At the DFT (r2SCAN) level, CdSb-type zinc monoarsenide shows a lattice thermal conductivity κa at 300 K from r2SCAN BTE calculations of 2.87 W m-1 K-1, a b-axis lattice thermal conductivity at 300 K from the Boltzmann transport equation with r2SCAN of 3.56 W m-1 K-1, a lattice thermal conductivity κL in the c direction at 300 K from the phonon BTE with the r2SCAN functional of 3.47 W m-1 K-1, a phonon mean free path at which the normalized cumulative κL reaches 0.5 (BTE with r2SCAN, T = 300 K) of 88.0 nm, a mean κ_lat at 300 K with no phonon–isotope scattering (r2SCAN phonon BTE) of 3.32 W m-1 K-1 and a 4-phonon to total scattering rate ratio for heat-carrying modes (phonon BTE, r2SCAN, 300 K) of 8.0 %. When it is measured, the thermal conductivity is 2 W/(m K) (295 K, total conductivity measured at 2-400 K).
According to DFT (r2SCAN), LBGO stillwellite [P3_1, no. 144] has a lattice thermal conductivity κa at 300 K from r2SCAN BTE calculations of 2.66 W m-1 K-1, a b-axis lattice thermal conductivity at 300 K from the Boltzmann transport equation with r2SCAN of 2.66 W m-1 K-1, a lattice thermal conductivity κL in the c direction at 300 K from the phonon BTE with the r2SCAN functional of 4.84 W m-1 K-1, a phonon mean free path at which the normalized cumulative κL reaches 0.5 (BTE with r2SCAN, T = 300 K) of 30.1 nm, a mean κ_lat at 300 K with no phonon–isotope scattering (r2SCAN phonon BTE) of 3.42 W m-1 K-1 and a 4-phonon to total scattering rate ratio for heat-carrying modes (phonon BTE, r2SCAN, 300 K) of 8.9 %.